First-principles data

sodium peroxide (Na2O2) [P-62m] by GGA-PBEsol => mean atomic volume 12.3 Å³ per atom [expt.: volume 12.40 Å³/atom (diffraction)]
RuB2-type osmium diboride by vdW-DF3-opt2 => mean atomic volume 9.2 Å³ per atom [expt.: volume 9.14 Å³/atom (diffraction)]
NaSb [P21/c] by GGA-PBEsol => mean atomic volume 29.1 Å³ per atom [expt.: volume 29.80 Å³/atom (diffraction)]
Rh2Si [Pnma] by rVV10 => mean atomic volume 13.8 Å³ per atom
α-magnesium bismuthide [P-3m1] by DFT-LDA => mean atomic volume 26.7 Å³ per atom
tetragonal platinum(II) sulfide by PBE+D3 => mean atomic volume 18.4 Å³ per atom [expt.: volume 18.36 Å³/atom (diffraction)]
AgTaO3 [R3c] by revPBE => mean atomic volume 12.8 Å³ per atom [expt.: volume 12.10 Å³/atom (diffraction)]
cubic aluminum phosphide by GGA-PBE => mean atomic volume 20.9 Å³ per atom
Cs2PdSe8 [I41/acd] by B3LYP => mean atomic volume 39.2 Å³ per atom
pyrite-type silicon diphosphide [Pa-3] by HSE06 hybrid DFT => mean atomic volume 15.4 Å³ per atom [expt.: volume 15.28 Å³/atom (diffraction)]
tetragonal triuranium silicide by r2SCAN meta-GGA => mean atomic volume 19.1 Å³ per atom [expt.: volume 19.77 Å³/atom (diffraction)]
Sm4GaSbS9 [Aea2] by r2SCAN+rVV10 => mean atomic volume 22.6 Å³ per atom [expt.: volume 22.52 Å³/atom (293 K, diffraction)]
rock-salt rubidium fluoride [Fm-3m] by r2SCAN+rVV10 => mean atomic volume 21.8 Å³ per atom [expt.: volume 22.43 Å³/atom (diffraction)]
tetraberyllium boride (Be4B) [P4/nmm] by PBEsol, at 300 K with vibrations, on the crystal relaxed again in that => mean atomic volume 7.9 Å³ per atom [expt.: volume 8.00 Å³/atom (diffraction)]
hexagonal La2O2S [P-3m1] by vdW-DF2 => mean atomic volume 21.2 Å³ per atom [expt.: volume 19.70 Å³/atom (diffraction)]
scacchite (MnCl2) [R-3m] by HSEsol => mean atomic volume 24.2 Å³ per atom
Ca2Mg5Si8O22(OH)2 [C2/m] by B3LYP => mean atomic volume 11.4 Å³ per atom [expt.: volume 11.03 Å³/atom (diffraction)]
monoclinic cesium dihydrogen phosphate [P21/m] by revPBE => mean atomic volume 16.6 Å³ per atom [expt.: volume 14.67 Å³/atom (diffraction)]
aluminum bromide (AlBr3) [P21/c] by GGA-PBEsol (remark: it relaxed far from the starting structure) => mean atomic volume 39.3 Å³ per atom [expt.: volume 33.86 Å³/atom (diffraction)]
TmPO4 [I41/amd] by HSE06+D3 => mean atomic volume 11.3 Å³ per atom [expt.: volume 11.62 Å³/atom (diffraction)]
stannite Cu2ZnGeSe4 [I-42m] by LAK => mean atomic volume 22.9 Å³ per atom [expt.: volume 21.73 Å³/atom (diffraction)]
B1 potassium hydride by PET-MAD (a learned potential that was trained on r2SCAN), at its own relaxed structure and not DFT's => mean atomic volume 22.4 Å³ per atom [expt.: volume 23.15 Å³/atom (diffraction)]
Ga2Sn2S5 [Pna21] by r2SCAN+D3 => mean atomic volume 23.4 Å³ per atom [expt.: volume 23.33 Å³/atom (diffraction)]
PrAlO3 [R-3c] by LAK => mean atomic volume 10.9 Å³ per atom [expt.: volume 10.78 Å³/atom (diffraction)]